Ge2SbAuTe5 (P3m1), +2% equibiaxial strain in (0001)
functional: DFT-LDA
density of states within about 0.2 eV of the Fermi level: 0.630 states/eV per atom

ordered PtNiGe0.5Si1.5 (Pm), +1.6% equibiaxial strain in (100)
functional: WC
density of states within about 0.2 eV of the Fermi level: 0.376 states/eV per atom

AuSiAs (F-43m), on the lattice of NiSiAs
functional: DFT (PBE)
remark: doubtful
density of states within about 0.2 eV of the Fermi level: 0.150 states/eV per atom
mean Fermi velocity: 5.026 10⁵ m/s

TaAg (Cmmm), lattice parameters set to WAg values
functional: vdW-DF2
density of states within about 0.2 eV of the Fermi level: 0.708 states/eV per atom
mean Fermi velocity: 5.728 10⁵ m/s

AlB2-type MgB2
functional: rev-vdW-DF2
density of states within about 0.2 eV of the Fermi level: 0.229 states/eV per atom
mean Fermi velocity: 8.633 10⁵ m/s

Mn2NiMgAl4 (Pmmm)
functional: DFT (PBE)
density of states within about 0.2 eV of the Fermi level: 0.476 states/eV per atom
spin polarisation near the Fermi level: 1.58 %
largest spin moment on one atom: 2.547 μB

alpha-ThSi2-type LaSi2 (I4_1/amd), sheared by +2.25% between the [110] and [001] axes
functional: r²SCAN+D3(BJ)
density of states within about 0.2 eV of the Fermi level: 0.429 states/eV per atom

VOBr, two-dimensional (2D) nanosheet, biaxially strained in plane by +1.5%
functional: DFT (PBEsol)
density of states within about 0.2 eV of the Fermi level: 0.791 states/eV per atom
spin polarisation near the Fermi level: 98.67 %
largest spin moment on one atom: 1.495 μB
energy relative to the unstrained cell: 4.686 meV/atom
mean in-plane stress, positive in tension: 2.383 N/m

MoReSe4 (P-6m2)
functional: DFT (PBEsol)
density of states within about 0.2 eV of the Fermi level: 0.542 states/eV per atom

zincblende NbN
functional: DFT (PBE)
density of states within about 0.2 eV of the Fermi level: 0.695 states/eV per atom
mean Fermi velocity: 3.718 10⁵ m/s
energy relative to the WC type structure: 422.3 meV/atom

ordered PtGe0.25Si0.75 (Pm)
functional: optB86b-vdW
density of states within about 0.2 eV of the Fermi level: 0.248 states/eV per atom

Ta3Ge5 (P4/mmm)
functional: PW91
density of states within about 0.2 eV of the Fermi level: 0.790 states/eV per atom

PbSi4Ge5 (I-4m2), -2% equibiaxial strain in (001)
functional: revTPSS
density of states within about 0.2 eV of the Fermi level: 0.117 states/eV per atom

LaAgO3 (Pm-3m)
functional: DFT (PBEsol)
density of states within about 0.2 eV of the Fermi level: 0.172 states/eV per atom

double perovskite Ba2FeMoO6 (Fm-3m)
functional: DFT (PBE)
density of states within about 0.2 eV of the Fermi level: 0.219 states/eV per atom
spin polarisation near the Fermi level: -100 %
largest spin moment on one atom: 3.710 μB
experiment: ordered moment = 4.1 μB (for Fe, 10 K, neutron powder diffraction)

Mo5Cr2 (Fmmm)
functional: DFT (PBE)
density of states within about 0.2 eV of the Fermi level: 0.734 states/eV per atom

Ru2N (R-3m), sheared by +3.6% between the [0001] and [1-100] axes
functional: PW91
density of states within about 0.2 eV of the Fermi level: 1.090 states/eV per atom
mean Fermi velocity: 4.210 10⁵ m/s
energy relative to the unstrained cell: 1.728 meV/atom
shear stress: 1.369 GPa

Co2HfSi2 (I4/mmm), +2.4% equibiaxial strain in (001)
functional: TPSS
density of states within about 0.2 eV of the Fermi level: 0.599 states/eV per atom

SnCd2Se2Te (P3m1), pressurized to 3 GPa
functional: DFT (PBEsol)
density of states within about 0.2 eV of the Fermi level: 0.151 states/eV per atom

NbMoN2 (P-3m1), +1.6% equibiaxial strain in (0001)
functional: RPBE
density of states within about 0.2 eV of the Fermi level: 0.421 states/eV per atom
mean Fermi velocity: 5.569 10⁵ m/s

PbSn (R-3m)
functional: r2SCAN meta-GGA
density of states within about 0.2 eV of the Fermi level: 0.501 states/eV per atom
mean Fermi velocity: 13.62 10⁵ m/s

NbMoPt6 (P-6m2), lattice parameters set to NbMoCo6 values
functional: DFT (PBEsol)
density of states within about 0.2 eV of the Fermi level: 0.694 states/eV per atom

PbCuPF (P4/mmm), lattice parameters set to SnCuPF values
functional: DFT (PBEsol)
density of states within about 0.2 eV of the Fermi level: 0.163 states/eV per atom
mean Fermi velocity: 11.73 10⁵ m/s

In3O4I (P4/mmm)
functional: DFT (PBE)
remark: doubtful
density of states within about 0.2 eV of the Fermi level: 0.028 states/eV per atom